DFT results

[r²SCAN] BaNd2PdO5 in P4/mbm: G = 60.5 GPa, Young's modulus = 158 GPa, transverse contraction ratio = 0.30, mass per unit volume = 7.51 g/cm^3, incompressibility K = 134 GPa, A^U = 0.24
[r²SCAN+rVV10] InGeS3 in P-31m: G = 19.1 GPa, Young's modulus = 48.5 GPa, transverse contraction ratio = 0.27, mass per unit volume = 4.19 g/cm^3, incompressibility K = 26.7 GPa, A^U = 6.2
[r²SCAN] SrZnF4 in P21/c: G = 30.4 GPa, Young's modulus = 81.0 GPa, transverse contraction ratio = 0.33, mass per unit volume = 4.61 g/cm^3, incompressibility K = 79.1 GPa, A^U = 0.84
[r²SCAN] CrGa in R-3m: G = 58.4 GPa, Young's modulus = 144 GPa, transverse contraction ratio = 0.23, mass per unit volume = 6.78 g/cm^3, incompressibility K = 89.1 GPa, A^U = 0.18
[r²SCAN] Nb2V2GeSi in P4mm: G = 70.9 GPa, Young's modulus = 189 GPa, transverse contraction ratio = 0.33, mass per unit volume = 7.17 g/cm^3, incompressibility K = 190 GPa, A^U = 14
[r²SCAN] spinel ZnCr2S4 in Fd-3m: G = 47.1 GPa, Young's modulus = 121 GPa, transverse contraction ratio = 0.29, mass per unit volume = 3.95 g/cm^3, incompressibility K = 96.2 GPa, A^U = 0.22 [experimental value: density 4.045 g/cm³ (kalininite, spinel, natural mineral with minor Cu, V and Sb, calculated from X-ray cell), bulk modulus 96 GPa (300 K, synchrotron powder XRD in a diamond anvil cell with helium)]
[r²SCAN] AgTeO3 in P21/c: G = 20.1 GPa, Young's modulus = 55.1 GPa, transverse contraction ratio = 0.37, mass per unit volume = 6.85 g/cm^3, incompressibility K = 67.5 GPa, A^U = 2.2
[r²SCAN] SrGeTeO6 in P-31c: G = 56.2 GPa, Young's modulus = 144 GPa, transverse contraction ratio = 0.28, mass per unit volume = 5.24 g/cm^3, incompressibility K = 102 GPa, A^U = 1.2
[r²SCAN] Hf4In3 in P6/mmm: G = 79.8 GPa, Young's modulus = 194 GPa, transverse contraction ratio = 0.21, mass per unit volume = 11.7 g/cm^3, incompressibility K = 112 GPa, A^U = 0.03
[r²SCAN] Sr3Sn2S7 in Pbam: G = 27.1 GPa, Young's modulus = 67.9 GPa, transverse contraction ratio = 0.25, mass per unit volume = 4.05 g/cm^3, incompressibility K = 46.0 GPa, A^U = 0.08 [experimental value: Sr3Sn2S7 (orthorhombic, Cmc21): density 4.31 g/cm³ (X-ray density)]
[r²SCAN] Ca3Mg4Sn4 in Immm: G = 30.8 GPa, Young's modulus = 75.1 GPa, transverse contraction ratio = 0.22, mass per unit volume = 3.95 g/cm^3, incompressibility K = 44.7 GPa, A^U = 0.46
[r²SCAN] MgNi4Sn in F-43m: G = 50.1 GPa, Young's modulus = 136 GPa, transverse contraction ratio = 0.35, mass per unit volume = 7.98 g/cm^3, incompressibility K = 153 GPa, A^U = 0.13
[r²SCAN+rVV10] C9H10Cl2CuN2 in P-1: G = 5.6 GPa, Young's modulus = 14.6 GPa, transverse contraction ratio = 0.31, mass per unit volume = 1.77 g/cm^3, incompressibility K = 12.9 GPa, A^U = 2.8
[r²SCAN] CsPr(SO4)2 in Pnna: G = 17.0 GPa, Young's modulus = 43.1 GPa, transverse contraction ratio = 0.27, mass per unit volume = 4.13 g/cm^3, incompressibility K = 28.6 GPa, A^U = 0.98 [experimental value: density 4.2 g/cm³ (orthorhombic, single crystal, directly measured density)]
[r²SCAN] Dy3NSe3 in Pnma: G = 32.4 GPa, Young's modulus = 83.4 GPa, transverse contraction ratio = 0.29, mass per unit volume = 7.58 g/cm^3, incompressibility K = 64.8 GPa, A^U = 0.72
[r²SCAN] HfCoPt2 in P4/mmm: G = 115 GPa, Young's modulus = 293 GPa, transverse contraction ratio = 0.28, mass per unit volume = 17.2 g/cm^3, incompressibility K = 217 GPa, A^U = 0.33
[r²SCAN] La2RhPd in Amm2: G = 17.8 GPa, Young's modulus = 49.6 GPa, transverse contraction ratio = 0.39, mass per unit volume = 8.24 g/cm^3, incompressibility K = 75.2 GPa, A^U = 1.7
[r²SCAN+U] Cu3MnO6 in P21/c: G = 68.6 GPa, Young's modulus = 180 GPa, transverse contraction ratio = 0.31, mass per unit volume = 5.90 g/cm^3, incompressibility K = 148 GPa, A^U = 0.82
[r²SCAN] Ti2CP in P63/mmc: G = 126 GPa, Young's modulus = 311 GPa, transverse contraction ratio = 0.23, mass per unit volume = 4.57 g/cm^3, incompressibility K = 193 GPa, A^U = 0.46
[r²SCAN] Zr4Zn3Al in P4/mmm: G = 39.6 GPa, Young's modulus = 106 GPa, transverse contraction ratio = 0.34, mass per unit volume = 6.58 g/cm^3, incompressibility K = 109 GPa, A^U = 4.5
[r²SCAN] K2MnH9 in P-62m: G = 9.6 GPa, Young's modulus = 24.9 GPa, transverse contraction ratio = 0.30, mass per unit volume = 1.80 g/cm^3, incompressibility K = 20.8 GPa, A^U = 0.11
[r²SCAN] CaMgAl in Amm2: G = 33.1 GPa, Young's modulus = 79.2 GPa, transverse contraction ratio = 0.19, mass per unit volume = 2.08 g/cm^3, incompressibility K = 43.2 GPa, A^U = 0.05
[r²SCAN] CrN in Immm: G = 193 GPa, Young's modulus = 467 GPa, transverse contraction ratio = 0.21, mass per unit volume = 6.17 g/cm^3, incompressibility K = 266 GPa, A^U = 0.30 [experimental value: CrN (Fm-3m): Young's modulus 400 GPa (298 K), Poisson's ratio 0.22 (film); CrN (Pnma): bulk modulus 243 GPa (zero-pressure modulus from compression); CrN (fcc, Fm-3m): density 6.12 g/cm³]
[r²SCAN] Ca2PtGeSi2 in Fmmm: G = 47.7 GPa, Young's modulus = 119 GPa, transverse contraction ratio = 0.24, mass per unit volume = 5.28 g/cm^3, incompressibility K = 69.4 GPa, A^U = 0.88
[r²SCAN] Cu2ZrIn in Fm-3m: G = 56.2 GPa, Young's modulus = 147 GPa, transverse contraction ratio = 0.31, mass per unit volume = 8.49 g/cm^3, incompressibility K = 130 GPa, A^U = 0.86
[r²SCAN+U] BaSrInWO6 in C2/c: G = 66.9 GPa, Young's modulus = 176 GPa, transverse contraction ratio = 0.31, mass per unit volume = 7.45 g/cm^3, incompressibility K = 158 GPa, A^U = 0.07
[r²SCAN] LiDyP4O12 in C2/c: G = 38.7 GPa, Young's modulus = 96.0 GPa, transverse contraction ratio = 0.24, mass per unit volume = 3.66 g/cm^3, incompressibility K = 60.0 GPa, A^U = 0.59 [experimental value: density 3.642 g/cm³ (single crystal, 298 K, single-crystal X-ray diffraction)]
[r²SCAN] TiRh6Ga in P4/mmm: G = 109 GPa, Young's modulus = 284 GPa, transverse contraction ratio = 0.31, mass per unit volume = 11 g/cm^3, incompressibility K = 246 GPa, A^U = 1.1
[r²SCAN] Y3Mg3AuZn2 in P-62m: G = 31.0 GPa, Young's modulus = 80.0 GPa, transverse contraction ratio = 0.29, mass per unit volume = 5.43 g/cm^3, incompressibility K = 64.0 GPa, A^U = 1.8
[r²SCAN] Ca3C3Cl2 in Cmcm: G = 27.0 GPa, Young's modulus = 70.7 GPa, transverse contraction ratio = 0.31, mass per unit volume = 2.55 g/cm^3, incompressibility K = 61.5 GPa, A^U = 1.9
[r²SCAN] Sc3Fe7B2 in R-3m: G = 89.1 GPa, Young's modulus = 222 GPa, transverse contraction ratio = 0.25, mass per unit volume = 5.96 g/cm^3, incompressibility K = 146 GPa, A^U = 0.04
[r²SCAN+rVV10] C7H15NO4 in P21: G = 8.6 GPa, Young's modulus = 22.5 GPa, transverse contraction ratio = 0.31, mass per unit volume = 1.48 g/cm^3, incompressibility K = 20.0 GPa, A^U = 1.0